Calculated properties

gamma′-Co3Ta by MS2 -> near-Fermi-level density of states (DOS, window half-width ≈ 0.2 eV) 0.541 states/eV per atom, average Fermi velocity 3.249 10⁵ m/s
tantalum carbide, (110)-oriented film, film thickness ~9 Å by PBEsol -> WF 4.08 eV
3R-MoSSe, 2D sheet, 2-layer stack by LDA -> calculated energy band gap 0.83 eV; vs experiment: MoSSe (P3m1): optical gap 1.78 eV (film, 1 layer, 0 K, photoluminescence of the neutral exciton)
FeB-type zirconium monosilicide, neutral silicon interstitial, supercell of 32 atoms, under silicon-rich conditions by r²SCAN (remark: doubtful: it includes the strain energy of another functional's geometry) -> energy of formation 4.71 eV